{"formula": "rhombohedral RbAgF6", "sg": "R-3", "xc": "r²SCAN", "volume [Å³ per atom]": 15.6}
{"formula": "CsLiPdBr6", "sg": "F-43m", "xc": "r2SCAN+rVV10", "field gradient Vzz at Br [10²¹ V/m²]": 60.75, "asymmetry η of the gradient at Br": 0.12, "quadrupole resonance frequency of ⁷⁹Br [MHz]": 227.25, "quadrupole coupling of ⁷⁹Br [MHz]": 453.45}
{"formula": "orthorhombic Cs3Pt2AuGe2", "sg": "Cmcm", "xc": "r2SCAN+rVV10", "net magnetic moment [μB per atom]": 0.00}
{"formula": "alpha-SnS", "xc": "r²SCAN", "volume [Å³ per atom]": 25.5, "measured": "volume 24.19 Å³/atom (diffraction)"}
{"formula": "triclinic Zn6Ge3Se5S7", "sg": "P1", "xc": "r²SCAN", "density [g/cm³]": 4.38, "energy above competing phases [meV/atom]": 23, "cohesive energy [eV/atom]": 3.24}
{"formula": "tetragonal PdAg3", "sg": "I4/mmm", "xc": "GGA-PBEsol", "logarithmic mean energy of the phonons that couple [meV]": 13.4, "product of λ and the phonons' mean square energy [meV²]": 23}
{"formula": "cubic Sr3WP4", "sg": "I-43m", "xc": "GGA-PBE", "volume [Å³ per atom]": 26.2}
{"formula": "tetragonal Li8Ca3MgF16", "sg": "P4/nmm", "case": "compare: mixture", "xc": "GGA-PBEsol", "volume in PBEsol [Å³ per atom]": 10.25, "formation energy in PBEsol [eV per atom]": -3.310}
{"formula": "rhombohedral NaSb(CO3)2", "sg": "R-3", "xc": "r²SCAN", "density [g/cm³]": 3.64, "energy above competing phases [meV/atom]": 39, "cohesive energy [eV/atom]": 5.09}
{"formula": "hexagonal W3IrPt2", "sg": "P-6m2", "xc": "r²SCAN", "net magnetic moment [μB per atom]": 0.00}
{"formula": "ScSCl", "sg": "Pmmn", "xc": "HSE", "calculated least direct gap [eV]": 3.12}
{"formula": "Cs3Na2TaO5", "sg": "C2/c", "xc": "an optimally tuned hybrid with spin-orbit coupling", "calculated band gap [eV]": 5.20}